| compound | space group | system | functional | remark | result | lab value |
|---|---|---|---|---|---|---|
| BaBe(PO4)F | Cc | - | hybrid DFT (HSE06) | - | calculated smallest direct gap 8.34 eV; calculated SOC-corrected band gap 8.11 eV | - |
| rhombohedral SmAg3Te3 | R-3 | - | hybrid DFT (HSE06) | 4f levels left out | calculated band gap Eg 1.71 eV | - |
| orthorhombic germanium telluride (GeTe) | Pnma | - | r2SCAN+D4 | - | B0 23 GPa | GeTe (R3m): bulk modulus 35 GPa (synchrotron powder XRD in a diamond anvil cell) |
| ikunolite (Bi4S3) | R-3m | (0001) face | r2SCAN+D4 | - | surface formation energy 0.16 J/m^2 | - |
| B1 yttrium antimonide | - | - | derived from the Boltzmann equation for a metal (on r2SCAN's electron-phonon coupling, with PBEsol's spin-orbit correction) | - | electron–phonon resistivity ρe-ph at 300 K times mass density 162.5 μΩ cm g/cm³ | - |
| Cu2ZnSiSeS3 | Cm | - | a fit to the RPA's screening (on r2SCAN's bands) | - | reciprocal screening length 1.30 Å⁻¹ | - |
| tetragonal Mg30ZnSnO32 | P4/mmm | - | r2SCAN+U | - | κL along a at 300 K (BTE, r2SCAN+U) 9.53 W/(m K); b-axis κL at 300 K from the phonon BTE with r2SCAN+U 9.53 W/(m K); r²SCAN+U Boltzmann transport lattice thermal conductivity κ_lat along [001] at 300 K 10.81 W/(m K); phonon thermal conductivity κph in the direction where it is highest, from the Boltzmann equation with r2SCAN+U at 300 K 10.81 W/(m K); mean free path at which the normalized cumulative κph reaches 0.5 at 300 K in r²SCAN+U BTE calculations 66.8 nm; orientation-averaged κph at 300 K with all elements monoisotopic (Boltzmann transport, r2SCAN with a Hubbard U correction) 10.17 W/(m K) | - |
| tetragonal Sr4BiNTe | I4mm | - | r2SCAN+rVV10 | - | mass density 5.29 g/cc; ΔE vs. competing phases 30 meV per atom; E_coh 3.85 eV atom⁻¹ | - |
| TaAlGe | Fdd2 | - | Ziman's formula (on r2SCAN's electron-phonon coupling, with PBEsol's spin-orbit correction) | - | relative increase in electron-phonon resistivity with temperature at 300 K in r²SCAN (spin-orbit correction included, if any) 0.366 % per K | - |
| orthorhombic Th2Hg3Sn3 | Pmmm | - | DFT (r2SCAN) | - | mass density 11.32 g/cc; ΔE vs. competing phases 9 meV per atom; E_coh 3.28 eV atom⁻¹; electronic density of states at the Fermi level N(EF) 0.55 per eV per atom | - |
| (21-32)-oriented hexagonal Zr5Sn3N surface | P63/mcm | - | DFT (r2SCAN) | - | WF 3.64 eV | - |
| rhombohedral Y5Zr3N8 | R-3m | - | phonons alone in r2SCAN, at 300 K | - | electron mean free path λ at 300 K (r2SCAN) 9.9 nm | - |
| orthorhombic MgBe2Se3 | Cmc21 | temperature: 900, bands: hse06, carriers: electrons, doping: 19 | AMSET without the carriers' screening of phonons (r2SCAN's bands fitted to HSE06's, with spin-orbit coupling) | - | AMSET-predicted Seebeck coefficient α at 900 K for 10¹⁹ cm⁻³ electron doping -522 uV/K; n-type PF_max at 900 K calculated with AMSET 30.8 μW/(cm K²); n-type PF_max at 900 K (AMSET, best axis) 33.1 μW/(cm K²); n-type power factor anisotropy at 900 K (AMSET, best-axis peak over worst-axis value at the same doping) 1.1; zT_max (n-type, 900 K, assumed κ_lat) 1.43 | - |
| rhombohedral SrGa2P2 | R-3m | - | G0W0 with spin-orbit coupling | - | calculated band gap Eg 0.71 eV | - |
| MgSn2O5 | Cmcm | - | r2SCAN, without spin-orbit coupling, averaged at 300 K, over all directions | - | mean hole effective mass mh* 1.94 mₑ | - |
| sulvanite Cu3NbS4 | P-43m | - | Boltzmann equation in r2SCAN | - | wave-like tunneling fraction of the lattice thermal conductivity at 300 K from the Boltzmann transport equation with r2SCAN 2.73 %; κL anisotropy (max/min) at 300 K from the r²SCAN phonon BTE 1.00; κ_lat along the lowest-conductivity axis (T = 300 K, r²SCAN) 4.24 W/(m K); average relative linewidth ⟨Γ/ω⟩ at 300 K from the r2SCAN phonon Boltzmann equation 2.39 %; average lattice thermal conductivity at 300 K from the Boltzmann transport equation with r2SCAN 4.24 W/(m K) | thermal conductivity 2.71 W/(m K) (polycrystal, 323 K, laser flash) |
| pyrochlore-type lanthanum zirconate | - | - | HSEsol | - | magnetization M 0.00 μB per atom | - |
| Ca2Cu3Ga6 | P-62m | - | DFT (r2SCAN) | - | atomic volume 18.1 Å³/atom | - |
| cubic Ta3AlC4 | Pm-3m | - | DFT (r2SCAN) | - | width of the hyperbolic energy window 0.00 eV; C* 11; CIELAB lightness 64; CIELAB red–green component 4; color coordinate b* -10; smallest eigenvalue of the plasma frequency tensor 6.49 eV | - |
| orthorhombic Cd4Te3S | Pmm2 | - | r2SCAN+rVV10 | - | atomic volume 31.9 Å³/atom | - |
| tetragonal AgCd2AlTe4 | I-42m | - | HSE06+D3 | - | calculated band gap Eg 1.97 eV | - |
| orthorhombic Tb3ThN4 | Cmmm | - | DFT (r2SCAN) | - | mass density 10.20 g/cc; ΔE vs. competing phases 9 meV per atom; electronic density of states at the Fermi level N(EF) 0.17 per eV per atom | - |
| La3InC | Pm-3m | - | DFT (r2SCAN) | - | shear modulus of elasticity 39 GPa; elastic modulus 96 GPa | - |
| orthorhombic ScRhGe | Pnma | - | DFT (r2SCAN) | - | B0 147 GPa | - |